Simulation summary

Q: What does rVV10 give for HfMo2Se8 [P-3m1] (remark: doubtful: the gap is so narrow that the bands may be inverted)?
A: The electron effective mass m* is 0.58 m_0.

Task: estimate the r²SCAN result for Ag5Se2Cl [C2/m] (+1.6% (001) biaxial strain).
Answer: electron effective mass m* 0.23 m_0

Task: estimate the HISS result for C10H4Br2N4S4 [P21/c] (P = 3 GPa).
Answer: electron effective mass m* 1.33 m_0

Q: What does DFT-LDA give for MgCdZn2O4 [R3m] (+1% biaxial strain in the (11-20) plane)?
A: The electron effective mass m* is 0.15 m_0.

Q: What does HSE06+D3 give for SnIBr2 [C2/m]?
A: The electron effective mass m* is 0.91 m_0.

Task: estimate the GGA-PBEsol result for Pb4SnSe2Te3 [R-3m] (remark: doubtful: the gap is so narrow that the bands may be inverted).
Answer: electron effective mass m* 0.12 m_0

Task: estimate the LAK result for SnCd3SeTe3 [R3m].
Answer: electron effective mass m* 0.16 m_0

Q: What does rVV10 give for C10H6B2F4N4 [C2/m] (at 2 GPa)?
A: The electron effective mass m* is 3.50 m_0.

Q: What does HSE06+D3 give for Kr [Fm-3m]?
A: The electron effective mass m* is 0.52 m_0.
When Kr (solid, Fm-3m) is measured, the electron mass is 0.5 m_e (from Wannier series of methyl iodide impurity, impurity absorption spectra).

Q: What does GLLB-SC give for cotunnite-type CaF2?
A: The electron effective mass m* is 0.59 m_0.

Q: What does r²SCAN give for BaSn2Te3 [P-3m1] (P3m1 configuration, 33% heteroatomic pairs)?
A: The electron effective mass m* is 0.28 m_0.

Task: estimate the rev-vdW-DF2 result for CdClI [P21/m] ([001] axis strained uniaxially by +1.2%).
Answer: electron effective mass m* 0.29 m_0

Task: estimate the vdW-DF-cx result for In2Ga3P4As [Cm] (P = 6 GPa) (remark: doubtful).
Answer: electron effective mass m* 0.20 m_0

Task: estimate the TASK result for C2H12N12O4 [C2/c].
Answer: electron effective mass m* 7.25 m_0

Task: estimate the HSE result for Rb2Si3Te5 [C2/m] (remark: doubtful: the gap is so narrow that the bands may be inverted).
Answer: electron effective mass m* 0.43 m_0

Q: What does mBJ give for Sr2Sc2O5 [P4/mmm]?
A: The electron effective mass m* is 0.88 m_0.

Task: estimate the HSE result for Sc2S3 [Fddd] (-1.2% biaxial strain in the (001) plane) (remark: doubtful).
Answer: electron effective mass m* 0.44 m_0

Q: What does HSE give for tetragonal scheelite BiVO4 [I41/a] (-1% uniaxial strain along [001])?
A: The electron effective mass m* is 1.08 m_0.

Q: What does GGA-PBEsol give for TiRhCoGe [R3m] (+1.6% (0001) biaxial strain) (remark: doubtful)?
A: The electron effective mass m* is 3.81 m_0.

Q: What does rVV10 give for CBrAs [R3m] (under biaxial strain of -1.5% in the (0001) plane, other dimensions fixed) (remark: doubtful)?
A: The electron effective mass m* is 0.94 m_0.

Task: estimate the r²SCAN result for Al4GaP5 [I-4] (remark: doubtful).
Answer: electron effective mass m* 0.33 m_0

Q: What does DFT-LDA give for MgCu2F8 [I422] (remark: doubtful)?
A: The electron effective mass m* is 2.01 m_0.

Q: What does PBEsol+D3(BJ) give for ZnGaAlS4 [I-4] (+2.4% biaxial strain in the (001) plane, other dimensions held)?
A: The electron effective mass m* is 0.24 m_0.

Task: estimate the HSE result for ScCsSe2O8 [P-3m1].
Answer: electron effective mass m* 0.62 m_0

Q: What does rVV10 give for Si2H8N2 [P21/c] (P = 2 GPa)?
A: The electron effective mass m* is 0.60 m_0.

Task: estimate the r2SCAN+rVV10 result for orthorhombic Bi2S3 (-1.5% (100) biaxial strain) (remark: doubtful).
Answer: electron effective mass m* 0.46 m_0
In experiments on Bi2S3 (Pnma), the electron mass is 0.76 m_e (polycrystal, 3.4e+19 carriers per cm³, 295 K).

Task: estimate the DFT-LDA result for C6H6INO [P21] (P = 1.5 GPa) (remark: doubtful: the cell may not be fully relaxed).
Answer: electron effective mass m* 4.95 m_0

Q: What does r²SCAN give for Mg3Sn2ZnO6 [P4mm] (P = 3 GPa)?
A: The electron effective mass m* is 0.32 m_0.

Task: estimate the SCAN result for C10H10O4S2 [P-1] (P = 2 GPa).
Answer: electron effective mass m* 1.46 m_0

Q: What does HSE give for Ag3TlZrS4 [P-43m] (under biaxial strain of +1% in the (001) plane, other dimensions fixed) (remark: doubtful)?
A: The electron effective mass m* is 0.65 m_0.

Q: What does HSE06+D3 give for Hf4ZrS6Se4 [P3m1] (P = 2 GPa)?
A: The electron effective mass m* is 0.57 m_0.

Q: What does rVV10 give for C2Sb2O6S2 [C2/c] (P = 6 GPa) (remark: doubtful)?
A: The electron effective mass m* is 1.17 m_0.